LAK run on rutile MgF₂, r²SCAN-relaxed geometry finished: calculated smallest valence-to-conduction band separation at the same k-point = 7.94 eV [lab value: band gap 12.2 eV]
PBE0 run on orthorhombic Li₂CdGeS₄ [Pmn2₁] finished: formation energy = -1.0 eV/atom
an optimally tuned hybrid with spin-orbit coupling run on Ga2Sn2S5 [Pna21], on the r2SCAN structure finished: calculated smallest valence-to-conduction band separation at the same k-point = 2.61 eV
r2SCAN+rVV10 run on orthorhombic cesium gadolinium cadmium selenide (CsGdCdSe₃) [Cmcm] finished: lattice constant a = 4.281 Å, b lattice parameter = 15.797 Å, c lattice constant = 11.156 Å [lab value: a = 4.278, b = 15.832, c = 11.155 Å (153 K, diffraction, on the paper's own axes)]
DFT-r2SCAN run on 1:2 ordered perovskite Ba₃MgTa₂O₉, at the r2SCAN+D4 geometry finished: high-frequency dielectric constant ε_∞ = 4.26
MS2 run on orthorhombic lead bismuth sulfide (Pb₃Bi₂S₆) [Cmcm] finished: average volume per atom = 26 Å^3/atom [lab value: volume 25.89 Å³/atom (diffraction)]
RPBE run on cubic lanthanum boride (LaB₆) [Pm3̄m] finished: average volume per atom = 10 Å^3/atom [lab value: volume 10.26 Å³/atom (diffraction)]
r2SCAN+D3 run on antifluorite Mg₂Pb finished: isotropic modulus of rigidity = 34.4 GPa, polycrystalline Young's modulus E = 82.1 GPa, isotropic Poisson's ratio = 0.191, elastic constant C11 = 83.3 GPa, elastic constant C12 = 24.8 GPa, elastic constant C13 = 24.8 GPa [lab value: shear modulus 28.4 GPa (Voigt average from measured stiffnesses), Young's modulus 68.2 GPa, Poisson's ratio 0.21, C11 71.7 GPa, C12 22.1 GPa]
B3LYP run on rhombohedral lithium calcium osmium oxide (LiCa₃OsO₆) [R3̄c] (remark: in its own antiferromagnetic order) finished: net magnetization = 0.0 μB/atom
DFT-PBE run on CaC2-type CeC₂ finished: formation energy = -0.2 eV/atom [lab value: formation enthalpy -97.069 kJ/mol, or -0.33535 eV/atom (298 K)]
HSEsol run on orthorhombic KCN [Pmmn] finished: lattice constant a = 4.162 Å, b lattice parameter = 6.059 Å, c lattice constant = 5.251 Å [lab value: a = 4.187 Å (45 K, time-of-flight neutron powder diffraction, on the paper's own axes)]
optB88-vdW run on rhombohedral gallium fluoride (GaF₃) [R3̄c] finished: average volume per atom = 12 Å^3/atom [lab value: volume 11.77 Å³/atom (293 K, diffraction)]
DFT-r2SCAN run on chalcopyrite CuGaSe₂ finished: lattice constant a = 5.608 Å, c lattice constant = 11.097 Å [lab value: a = 5.618, c = 11.01 Å (chalcopyrite, 298 K)]
revPBE run on dolomite CaMg(CO₃)₂ finished: ε(0) = 8 [lab value: static permittivity 8 (dolomite)]
r2SCANh run on antifluorite Li2S [Fm-3m] finished: formation energy = -1.5 eV/atom [lab value: formation enthalpy -441.4 kJ/mol, or -1.525 eV/atom (298 K)]
BLYP run on zircon-type ErVO₄ finished: isotropic modulus of rigidity = 51.1 GPa, polycrystalline Young's modulus E = 135 GPa, isotropic Poisson's ratio = 0.322, elastic constant C11 = 227 GPa, elastic constant C12 = 43.9 GPa, elastic constant C13 = 81.5 GPa [lab value: C11 256.6 GPa (Brillouin scattering), C12 53 GPa (Brillouin scattering), C13 79 GPa (Brillouin scattering)]